DFT results

When cubic Na3SbSe4 (space group I-43m) (at 4.5 GPa) is calculated with DFT-PBEsol, the calculated band gap is 0.65 eV. We ran HSE06+D3 on C2H6N4Se2 (space group P21/c) and found that its volume is 11.5 Å³/atom. When Fe2S3N (space group C2/m) (C2/m order with 50% unlike pairs) is calculated with PET-OMat-S (machine-learned potential), the transverse speed of sound in a polycrystal is 5.055 km/s and the elastic Debye temperature is 726.2 K. We ran DFT-PBEsol on Hf5NbAl2C4 (space group P3m1) and found that its density of states within about 0.4 eV of the Fermi level is 0.281 states/eV per atom. We ran DFT-r2SCAN on La3Y2LuO9 (space group P3m1) (-0.75% biaxial strain in the (10-10) plane) and found that its energy relative to the unstrained cell is 0.527 meV/atom and its mean in-plane stress, positive in tension is -0.719 GPa. When KYIn2Cl6 (space group R3) is calculated with SCAN, the mean electron mass is 0.97 m_e. We ran rVV10 on C16H12N8Se2 (space group P-1) (at 1.5 GPa) (remark: doubtful) and found that its hole mass (harmonic mean over directions) is 2.710 m_e. When Pb2Hg4SSe5 (space group P3m1) is calculated with PET-MAD-S 1.6+D3(BJ) (machine-learned potential), the volume is 31.5 Å³/atom. We ran DFT-r2SCAN on rock salt YSe (space group Fm-3m) and found that its elastic constant C44 is 17.30 GPa, its Poisson's ratio (Hill average) is 0.311, its longitudinal speed of sound in a polycrystal is 4.790 km/s, its transverse speed of sound in a polycrystal is 2.506 km/s and its elastic Debye temperature is 289.9 K. We ran PBEsol+DMFT on VAu (space group P4/mmm) and found that its largest lasting moment of a d shell in the paramagnet is 1.641 μB, its largest instantaneous moment of a d shell is 2.492 μB and its mass enhancement of the quasiparticles is 2.822. We ran DFT (LDA) on CuBC4N4 (space group P-43m) and found that its mean electron mass is 2.93 m_e. We ran vdW-DF2 on Hf2ZrNbS8 (space group P3m1) (+1.6% uniaxial strain along [1-100], other dimensions held) and found that its density of states within about 0.4 eV of the Fermi level is 0.239 states/eV per atom. When PbB2Se4 (space group I422) is calculated with MACE-MPA-0 (machine-learned potential), the shear modulus (Hill average) is 19.04 GPa, the Young's modulus (Hill average) is 49.53 GPa, the elastic constant C11 is 55.15 GPa, the elastic constant C12 is 39.56 GPa, the elastic constant C13 is 19.70 GPa and the elastic constant C33 is 110.3 GPa. We ran DD-r2SCANH on Cs2UO4 (space group Cmmm) (+3% uniaxial strain along [100]) (remark: doubtful: the step to a band edge, which was taken from another method's bands, may not hold here) and found that its calculated band gap is 5.94 eV. We ran DFT-HSE06 on ilmenite-type ZnTiO3 (space group R-3) (-0.5% uniaxial strain along [0001]) and found that its volume is 10.3 Å³/atom. When InSbSe2Te (space group P3m1) is calculated with rev-vdW-DF2, the volume is 28.3 Å³/atom. When Rb3KIn4Bi4H4 (space group R3m) is calculated with PET-OMAD-S (machine-learned potential), the energy of formation is -0.22 eV/atom. We ran DFT-PBEsol on BaAg2GeSe4 (space group I-42m) and found that its density of states within about 0.2 eV of the Fermi level is 0.017 states/eV per atom. We ran r2SCAN+D3(BJ) on C22H16N2 (space group P21/c) (at 1 GPa) and found that its volume is 9.1 Å³/atom. Measurements on C22H16N2 (P21/c) at ambient pressure find a volume of 10.29 Å³/atom (120 K, diffraction). When C10H6S2 (space group P-1) (at 2 GPa) is calculated with rVV10, the volume is 10.0 Å³/atom. Experiment gives C10H6S2 (P-1) at ambient pressure a volume of 11.80 Å³/atom (298 K, diffraction). When FeB4 (space group Pnnm) (+3% uniaxial strain along [010], other dimensions held) is calculated with WC, the calculated band gap is 0.00 eV. Measurements on unstrained FeB4 (Pnnm) find a band gap of 0 eV (a metal, no gap). When alpha-B is calculated with DFT (LDA), the hole mass (harmonic mean over directions) is 0.295 m_e. Measurements on B (β-rhombohedral, R-3m) find a hole mass of 1.8 m_e. When MgHgS2 (space group P3m1) is calculated with DFT-HSE06, the volume is 24.3 Å³/atom. We ran SG4 on Au4AgSn (space group Cmmm) and found that its volume is 17.9 Å³/atom. When Y3Ru2Pb (space group P4/mmm) is calculated with DFT-HSE06, the calculated band gap is 0.00 eV. We ran WC on FeRhAl2 (space group P4/mmm) and found that its net moment is 0.09 μB/atom. When Cu6In2BiSb (space group P-6m2) is calculated with DFT-r2SCAN, the volume is 17.9 Å³/atom. We ran DFT-HSE06 on NiAlCl6 (space group C2/m) (+1.5% biaxial strain in the (100) plane) and found that its net moment is 0.12 μB/atom. We ran DFT-HSE06 on Ca2SnO4 (space group Pbam) (-1.5% biaxial strain in the (001) plane) and found that its longest distance from Ca to its first shell of neighbours is 2.746 Å and its strain normal to the (001) plane is 0.905 %. We ran r2SCAN+rVV10 on C20H20F6O4PS12 (space group P-1) (at 6 GPa) and found that its volume is 9.4 Å³/atom. Measurements on C20H20F6O4PS12 (P-1) at ambient pressure find a volume of 12.20 Å³/atom (293 K, diffraction). We ran DFT-PBEsol on In4GaSb5 (space group I-4) and found that its lattice constant a is 10.18 Å, its lattice constant c is 6.442 Å, its density is 5.664 g/cm³, its mean distance to the nearest neighbour is 2.738 Å, its shortest distance from In to its first shell of neighbours is 2.815 Å and its longest distance from In to its first shell of neighbours is 2.826 Å. When FeN3O3Br (space group P63mc) is calculated with EV93 (remark: doubtful), the mean electron mass is 7.75 m_e.